First-principles data

Compound, Space group, System, experiment, Theory, Remark, Result
rhombohedral Ag3In4O8, "R-3m, rhombohedral", neutral missing O atom, -, DFT (r2SCAN), -, change of the net moment by a vacancy 0.00 μB
orthorhombic FeMnOs2, "Cmcm, orthorhombic", -, -, DFT (r2SCAN), -, volume 13 Å³/atom
hexagonal Al2Sb2Sr4Te3, "P6_3/mmc, hexagonal", -, -, hybrid DFT (HSE06), -, calculated least direct gap 1.33 eV; calculated band gap with spin-orbit coupling 1.02 eV
triclinic Be8BiGe8P15, "P1, triclinic", -, -, DFT (r2SCAN), -, density 3.82 g/cm³; energy above competing phases 40 meV/atom; cohesive energy 3.86 eV/atom
ZnGa5ZrN7, P21, (101) surface, -, DFT (r2SCAN), -, surface energy 1.7 J/m2
rhombohedral InSe2Tl, "R-3m, rhombohedral", (0001) slab, -, r2SCAN+rVV10, -, ionization energy 4.2 eV
In2Se3, Cmc21, -, -, r2SCAN+rVV10, -, shear modulus 12 GPa; Young's modulus 32 GPa
cubic B3Ba4N6Na, "Im-3m, cubic", -, volume = 17.72 Å³/atom (diffraction), DFT (r2SCAN), -, volume 18 Å³/atom
tetragonal Cd15Ge8P32PbSi8, "P-4, tetragonal", (100) slab, -, DFT (r2SCAN), -, surface energy 0.8 J/m2
tetragonal CaGe2Th2, "P4/mbm, tetragonal", (100) slab, -, DFT (r2SCAN), -, surface energy 1.1 J/m2
cubic Al2O12Si3Sr3, "Ia-3d, cubic", (110) slab, -, DFT (r2SCAN), -, surface energy 1.4 J/m2
tetragonal As2SnZn, "P-4m2, tetragonal", face: (0 0 1), -, r2SCAN+rVV10, -, mean surface energy of the equilibrium shape 0.82 J/m²; share of the equilibrium shape on its main form of face 31 %; flatness of the equilibrium shape 1.2; elongation of the equilibrium shape 1; sphericity of the equilibrium shape 0.96; formation energy of a 5 nm particle -0.087 eV per atom
triclinic AgIr5La12O36, "P-1, triclinic", -, -, DFT (r2SCAN), -, largest atomic moment 1.04 μB; magnetisation 0.00 T; size of the spin polarisation at Fermi level 0.00 %; lead of parallel spins over the best other order -8 meV per magnetic atom
La2Ni3Ge5, Ibam, -, -, DFT (r2SCAN), -, bulk modulus 110 GPa
tetragonal AlFe2Mn, "I4/mmm, tetragonal", -, -, DFT (r2SCAN), -, energy of the cheapest swap of two unlike atoms 0.11 eV
GeSi4, I41/a, -, -, DFT (r2SCAN), -, bulk modulus 92 GPa
trigonal LiN3Na2Sn3, "P31m, trigonal", -, -, r2SCAN+rVV10, -, energy of formation -0.2 eV/atom
monoclinic AlAs2Ca2CuSe, "P2/m, monoclinic", neutral missing Se atom, -, DFT (r2SCAN), -, change of the net moment by a vacancy 0.00 μB
Rh2InP2, I4/mmm, face: (0 0 1), -, "r2SCAN+rVV10, with faces that a learned potential relaxed and DFT didn't", -, "formation energy of a 5 nm particle, from slabs that a learned potential relaxed and DFT didn't -0.313 eV per atom"
triclinic Br3IrPS4Sb, "P-1, triclinic", Si replacing P, -, "r2SCAN+rVV10, against HSE06's band edges", -, "defect's donor level, below the conduction-band bottom 1.74 eV; defect's acceptor level, above the valence-band top 0.86 eV; defect's deepest level, from the nearer band edge 0.86 eV; peak energy of the acceptor's emission 1.33 eV; defect's classical barrier to capture 1.17 eV"
trigonal B3Bi2In2LiNb6, "P-3m1, trigonal", -, -, DFT (r2SCAN), -, energy of formation -0.4 eV/atom
Na2Bi, Immm, -, -, r2SCAN+rVV10, -, density 4.81 g/cm³; energy above competing phases 49 meV/atom; cohesive energy 2.01 eV/atom; states at Fermi level 0.22 per eV per atom
orthorhombic NiSiZr, "Pnma, orthorhombic", -, -, DFT (r2SCAN), -, energy of formation -0.9 eV/atom
hexagonal Mo3O8Zn2, "P6_3mc, hexagonal", (0001) slab, -, r2SCAN+U, may be polar, surface energy 1.1 J/m2